Task: estimate the PBEsol+U result for Mg₂CdZn₂S₅ (I-4m2, tetragonal).
Answer: calculated E_g^dir 2.253 eV

Task: estimate the HSE result for NbIrPb (F-43m).
Answer: bulk elastic modulus 181 GPa

Task: estimate the PBEsol+D3(BJ) result for C₁₆H₁₀HgN₄O₂ (P-1, triclinic).
Answer: calculated band-gap energy 1.87 eV

Q: What does rVV10 give for Si₂₀H₄₆N₂O₂Zn₂ (P-1, triclinic)?
A: The bulk elastic modulus is 7 GPa.

Task: estimate the r2SCAN+rVV10 result for Ge4SiC5 (R3m).
Answer: average DOS within approximately ±0.2 eV of the Fermi level 0.149 states/eV per atom

Q: What does HSE give for K₂InGaTe₄ (C2, monoclinic) (remark: doubtful: the cells may differ in a second way, such as a distortion that only some of them made, so their differences needn't come from the stated change)?
A: The energy per atom referenced to the I-4-ordered phase with 100% unlike pairs is -4.027 meV atom⁻¹.

Task: estimate the r²SCAN result for Y₂NiAl₄Ge₂ (I4/mmm, tetragonal).
Answer: a-axis length 4.129 Å, cell parameter along the c axis 19.31 Å, density ρ 4.940 g cm⁻³, mean nearest-neighbour (NN) spacing 2.620 Å, shortest bond length from Al to its first coordination sphere 2.437 Å and d_max from Al to its first coordination shell 3.091 Å
As measured, it has a = 4.137 Å (polycrystal, powder XRD).

Q: What does HSE06+D3 give for C₁₀H₆S₂ (P-1, triclinic) (pressurized to 0.5 GPa)?
A: The m_e* is 1.43 m0.

Task: estimate the GGA-PBEsol result for GaAlPSb (P-4m2, tetragonal).
Answer: bulk elastic modulus 66 GPa

Task: estimate the GGA-PBEsol result for In₂SnC (P6₃/mmc, hexagonal).
Answer: lowest Γ-point phonon frequency excluding acoustic modes (imaginary reported as negative) 34.92 cm-1

Q: What does HSE give for Tl₂CdSiS₄ (I-42m, tetragonal) (fixed Tl₂CdGeS₄ cell)?
A: The calculated E_g^dir is 1.797 eV and the hole effective mass m_h* harmonically averaged over directions is 0.760 m0.

Task: estimate the r²SCAN result for K6AsBi (P-6m2).
Answer: m_e* 0.12 m0

Task: estimate the r²SCAN result for CaLaCo₄As₄ (P4/mmm, tetragonal).
Answer: bulk elastic modulus 96 GPa

Task: estimate the GGA-PBEsol result for La₃Ag₂NiSn₃ (P-62m, hexagonal) (remark: without LO-TO splitting).
Answer: highest-frequency Γ mode without LO–TO splitting 171 cm-1

Q: What does optPBE-vdW give for BaLi₄Se₃ (Cmcm, orthorhombic)?
A: The m_e* is 0.63 m0.

Q: What does r²SCAN give for Bi2O2Se (I4/mmm)?
A: The calculated E_g^dir is 1.784 eV.